Calculated properties

hexagonal Ag7Al8NaO16 (No. 187) by DFT-HSE06 → atomic volume 11 A^3/atom
monoclinic KS2Sb (No. 15) by DFT-r2SCAN → ρ 3.13 g/cc, energy relative to competing phases -30 meV per atom, cohesive energy (E_coh) 3.18 eV/atom; vs experimental value: density 3.26 g/cm³ (monoclinic, X-ray density)
orthorhombic Cd5Dy3 (No. 65) by DFT-r2SCAN → bulk modulus K 62 GPa
monoclinic SSiTe (No. 14) by DD-r2SCANH with spin-orbit coupling → calculated E_gap 3.1 eV
Sr2NiZn (R3m) by r2SCAN+rVV10 → net spin moment 0.0 μB/atom
Ba2DySbO6 (Fm-3m) by DFT-HSE06 (remark: 4f levels left out) → calculated E_gap 5.6 eV; vs experimental value: band gap 4.52 eV (UV-Vis reflectance)
orthorhombic Sb2Sc3Te (No. 71) by r2SCAN+rVV10 → atomic volume 25 A^3/atom
tetragonal GeVZr (No. 139) by DFT-r2SCAN → formation energy per atom -0.8 eV/atom
rhombohedral BiSbSi2Te6 (No. 146) by r2SCAN+rVV10 → atomic volume 33 A^3/atom
orthorhombic AsCdP (No. 24) by an optimally tuned hybrid (PBE-based, with a spin-orbit correction) → calculated smallest vertical gap minus fundamental gap at the optimally tuned hybrid level 0.61 eV
Ba2ZnWO6 (Fm-3m) by r2SCAN+rVV10 → bulk modulus K 149 GPa
tetragonal As2CaCo2 (No. 139) by r2SCAN+rVV10 → ρ 6.39 g/cc, energy relative to competing phases -1 meV per atom, cohesive energy (E_coh) 4.27 eV/atom, total density of states (TDOS) at E_F 0.44 per eV per atom
Mg7Cd24BeTe32 (Fmm2), (010) surface by DFT-r2SCAN → surface energy γ 0.3 J m-2
rhombohedral Au7Ba12Sr (No. 148), (4-1-32)-oriented surface by DFT-r2SCAN → work function Φ 2.4 eV
Ca2AuZn5 (Cmcm), (132) surface by the study of adsorption in BEEF-vdW (on RPBE's structures) → BEEF-vdW uncertainty in the adsorption energy of OH 0.32 eV, BEEF-vdW ensemble uncertainty in the Cl adsorption energy 0.24 eV, BEEF-vdW error estimate for the adsorption energy of Cl relative to that of OH 0.13 eV
orthorhombic indium monosulfide (No. 58), Ni_In by the study of a defect (r2SCAN, against HSE06's band edges) → formation energy of the defect with the Fermi level at mid-gap, under growth conditions that favour it 1.73 eV